Simulation summary

| formula | symmetry | system | theory | remark | calculated E_gap [eV] | lab value |
|---|---|---|---|---|---|---|
| Hf2NiCu | Amm2 | - | DFT (PBEsol) | - | 0.0 | - |
| Tl3AsSe2S(010) | Cm | 4.8-Å-thick slab | DFT (PBE) | - | 1.9 | - |
| GaAl4As5(11-20) | R3m | 4.1-Å-thick slab | PBE+D3(BJ) | - | 1.9 | - |
| ThOS (thorium oxysulfide) | P4/nmm | - | DFT-LDA | - | 1.0 | optical gap 2.22 eV (at an unstated temperature, by optical absorption, on a single crystal) |
| zincblende tantalum monocarbide(110) | - | 11.9-Å-thick slab | DFT (PBE) | - | 0.0 | - |
| Al5InP6 | Cm | - | r2SCAN meta-GGA | - | 1.9 | - |
| Si3Ge3N8 | R-3m | - | PBE0 | - | 3.6 | - |
| BAlAsSb | R3m | (11-20) surface, 3.9 Å film | PBE+rVV10L | - | 1.3 | - |
| Pb2SnSe2Te(100) | Imm2 | 4.4-Å-thick slab | HSE06 hybrid DFT | - | 1.6 | - |
| Zn3SSe2(10-10) | P63mc | 10.3-Å-thick slab | HSEsol | - | 2.7 | - |
| HfZr2TiSe8 | P2/m | 2D form, layer count 1 | r²SCAN+D3(BJ) | - | 0.4 | - |
| YLuSc2O6 | R3 | - | DFT-LDA | - | 4.1 | - |
| Ag2GeS3 | Cmc21 | - | HSE06@PBE | - | 1.6 | optical gap 2.04 eV (extrapolated as for an indirect gap, at an unstated temperature, by diffuse reflectance, on a polycrystalline sample) |
| NaGaSe2 | I4/mcm | - | MS2 | - | 2.0 | - |
| LiSrSb(010) | Pnma | 9.5-Å-thick slab | TPSS | - | 1.2 | - |
| MgSn2O3(010) | P21/m | 8.0-Å-thick slab | DFT (PBE) | - | 1.5 | - |
| YAlO3 (yttrium orthoaluminate) | R-3c | (11-20)-oriented surface, 10.6-Å-thick slab | HSE06@PBE | - | 5.6 | - |
| Co4SiGe3 | Cm | - | r2SCAN meta-GGA | - | 0.0 | - |
| TiPtSi | Pnma | - | PW91 | - | 0.0 | - |
| CoF3 | R-3c | (10-10) surface, 5.9 Å film | PBE+U | not the ground state | 2.0 | - |
| WMoSe4 | Pmmn | 2D form, layer count 1 | HSE06@PBE | - | 2.0 | Mo0.5W0.5Se2 (monolayer, P63/mmc): optical gap 1.57 eV (monolayer, 300 K, photoluminescence) |
| In2Ga2BAlAs6 | Cm | - | optB88-vdW | doubtful: the gap is so narrow that the bands may be crossed or inverted | 0.1 | - |
| Mg2PBr | R3m | (11-20) surface, 4.2 Å film | PBE0@PBE | - | 3.3 | - |
| TaW | Cmmm | (100) surface, 8.0 Å film | r2SCAN meta-GGA | - | 0.0 | - |
| GeSiO4(110) | I41md | 8.6-Å-thick slab | PBE0@PBE | - | 5.7 | - |
| NaLi2Ga3S3Se3 | P31m | - | r²SCAN+D4 | - | 1.2 | - |
| alpha-cristobalite germania(001) | P41212 | 18.0-Å-thick slab | SCAN | - | 2.7 | bulk GeO2 (rutile, P42/mnm): band gap 4.6 eV |
| fluorite-type barium chloride(111) | - | 12.5-Å-thick slab | DFT (PBEsol) | - | 5.4 | - |
| Li2HOI | Pnma | (001) surface, 9.9 Å film | HSE06 hybrid DFT | - | 4.7 | - |
| B2CTe | P3m1 | 2D form, layer count 1 | MS2 | - | 0.0 | - |
| wurtzite lithium bromide(10-10) | P63mc | 14.3-Å-thick slab | DFT (PBEsol) | - | 4.8 | bulk LiBr (rock salt, Fm-3m): band gap 7.6 eV (mostly low-temperature values) |
| Cu2SnS3 (dicopper tin trisulfide) | Cc | (010)-oriented surface, 17.4-Å-thick slab | PBE+D3(BJ) | doubtful: the gap is so narrow that the bands may be crossed or inverted | 0.0 | - |